Simulation summary

According to PBE+D3(BJ), tetragonal Al2AsPS4Se4 (P-4) (periodic 2/2 multilayer) has a hole mass (harmonic mean over directions) of 0.898 m_e.
According to PBE0, monoclinic In2GaAlAs4 (Cm) has a computed band gap of 1.58 eV.
At the r2SCAN level, Sr2Pd4As2SbP (P4mm) (1 + 1 superlattice) shows a computed band gap of 0.00 eV.
According to AM05, trigonal IrNiPtCu3 (P3m1) (periodic 1/1 multilayer) (remark: doubtful: it includes the strain energy of another functional's geometry) has a formation energy of 0.05 eV per atom.
According to rSCAN, Co2GeSi (Pmn21) (remark: doubtful: it includes the strain energy of another functional's geometry) has a formation energy of -0.24 eV per atom.
According to PBEsol, tetragonal TiTaRu2 (P4/mmm) has a formation energy of -0.52 eV per atom.
According to PBE, monoclinic Sc2Ta2AuAg (Cm) has a mean distance from Ta to its 12 nearest neighbours of 3.001 Å.
At the LDA level, tetragonal Al2SbAs (P-4m2) (periodic 3/3 multilayer) shows a bulk modulus of 64 GPa.
At the PBE0@PBE level, a sheet of SnSSe (two monolayers in the same orientation, selenium above sulfur) shows a computed smallest direct gap of 2.541 eV.
According to PBEsol, tetragonal Cs2SnPbCl6 (P4/mmm) (periodic 2/2 multilayer) has an electron effective mass of 0.20 electron masses.
In the lab, YNbO4 (β-fergusonite, C2/c) shows a density of 5.57 g/cm³ (calculated from cell). At the PBEsol level, monoclinic YNbO4 (P2/c) shows a density of 5.662 g/cm³, a mean distance to the nearest neighbour of 1.967 Å, a lattice constant a of 5.090 Å, a lattice constant b of 5.394 Å, a lattice constant c of 5.281 Å and a β of the conventional cell of 96.11 °.
At the PBE level, trigonal HfTiMo2CN3 (P3m1) (periodic 1/1 multilayer) shows a density of 9.199 g/cm³, a mean distance to the nearest neighbour of 2.188 Å, a lattice constant a of 2.946 Å, a lattice constant c of 11.35 Å, a mean distance from Ti to its 6 nearest neighbours of 2.168 Å and a mean distance from Hf to its 6 nearest neighbours of 2.296 Å.
According to HSEsol, a sheet of SnBiSbTe4 (2L, θ = 180°, Te aligned over a deeper Te atom) (remark: doubtful) has an electron affinity of 4.45 eV.
At the rigid-ion Morse (force field) level, TiSnO4 (Cmmm) (1 + 1 superlattice) shows a bulk modulus of 222 GPa.
At the LDA level, In2AlGaSSe3 (P3m1) (1 + 1 superlattice) shows a computed band gap of 0.46 eV.
At the PBEsol level, orthorhombic ScVGaAs (Pmn21) shows a formation energy of -0.55 eV per atom.
At the PBE level, monoclinic HfSiO4 (P21/c) shows a mean distance from Si to its 6 nearest neighbours of 1.845 Å.
At the BLYP+D3(BJ) level, orthorhombic InAlAsBi (Pmm2) shows a formation energy of -0.14 eV per atom.
According to PBE, trigonal GaAlSiO (P3m1) has a formation energy of -0.51 eV per atom.
Experimentally, PdGe (Pnma) has a volume of 15.75 Å³/atom (diffraction). At the MACE-MPA-0 (machine-learned potential) level, orthorhombic PdGe shows a volume of 16.5 Å³ per atom.
According to PBE, tetragonal BaSrTi2O6 (P4/mmm) (periodic 1/1 multilayer) (remark: doubtful) has a hole mass (harmonic mean over directions) of 1.197 m_e.
According to PBEsol, orthorhombic MoNiCuAl (Pmmm) (remark: doubtful: the average over energy may be far from the value at the Fermi level itself, and can even change the other way) has a density of states within about 0.4 eV of the Fermi level of 0.959 states/eV per atom.
According to PBE+D3(BJ), a sheet of CaCl2 (double layer, interlayer rotation 180°, Cl–Cl eclipsed across the interface) has a lattice constant a of 4.066 Å, a mean distance to the nearest neighbour of 2.742 Å, a height between the outermost atoms of 9.337 Å and a spacing of the two layers' centres of 6.498 Å.
At the PBE level, Ga3AlSb4 (Amm2) (remark: doubtful: it includes the strain energy of another functional's geometry) shows a formation energy of -0.16 eV per atom.
According to PBE, monoclinic Ta2AsP (Cm) has a formation energy of -0.74 eV per atom.
At the r²SCAN+SOC level, monoclinic SnGePAs (Cm) (remark: doubtful: it includes the strain energy of another functional's geometry) shows a formation energy of 0.06 eV per atom.
According to PBE, tetragonal Mg2TlInH6 (P4/mmm) (periodic 1/1 multilayer) has a volume of 13.0 Å³ per atom.
According to PBE, TiPt2NiSi4 (Pm) has a formation energy of -0.55 eV per atom.
According to r2SCAN, monoclinic CdMg3Se4 (Cm) has an electron effective mass of 0.19 electron masses.
According to PBEsol, trigonal In3NPAs (P3m1) has a computed band gap of 0.00 eV.
At the WC level, YBiO2Cl2 (P4mm) (1 + 1 superlattice) (remark: doubtful) shows a hole mass (harmonic mean over directions) of 0.671 m_e.
According to PET-OMat-S (machine-learned potential), TaNbAsP (Pmn21) (2 + 2 superlattice) has a formation energy of -0.77 eV per atom.